* Mg2Cd2Te3Se (Cm): HSE06 calculated bandgap 2.13 eV
* mercuric chloride (Pnma): rev-vdW-DF2 calculated bandgap 2.65 eV [expt.: band gap 4.4 eV]
* PdTeBrCl (P-1): HSE06 calculated bandgap 1.18 eV
* LiSrBi (Pnma): r²SCAN calculated bandgap 0.96 eV
* PbFCl-type lanthanum fluorosulfide: r²SCAN calculated bandgap 1.87 eV [expt.: band gap 2.71 eV (powder, diffuse reflectance)]
* mercuric sulfate (Pmn21): HSE06 calculated bandgap 3.23 eV [expt.: band gap 4.13 eV (298 K, UV-Vis-NIR transmittance)]
* Ga2SiTe (I-42d): DD-r2SCANH with spin-orbit coupling calculated bandgap 1.30 eV
* YAM (YAM): DD-r2SCANH with spin-orbit coupling calculated bandgap 7.45 eV
* Cs3MgH5 (I4/mcm): HSE06 calculated bandgap 3.47 eV
* CdUO4 (R-3m): HSE06 calculated bandgap 3.68 eV
* Th3P2N2 (R-3m): HSE06 calculated bandgap 1.37 eV
* Ba5Sb2O2 (P4/mmm): G0W0 with spin-orbit coupling calculated bandgap 1.11 eV
* Cu2InGaTe4 (I-4): r²SCAN calculated bandgap 0.58 eV [expt.: Cu2InGaTe4 (alloy, I-42d): band gap 1.27 eV (film, optical absorption)]
* Sr2BiRhO6 (C2/m): HSE06 calculated bandgap 0.95 eV
* Mg2CdTeS2 (Cmc21): r2SCAN+rVV10 calculated bandgap 2.76 eV
* Tm3Ni3Al (Cmcm): r²SCAN (remark: 4f levels left out) calculated bandgap 0.00 eV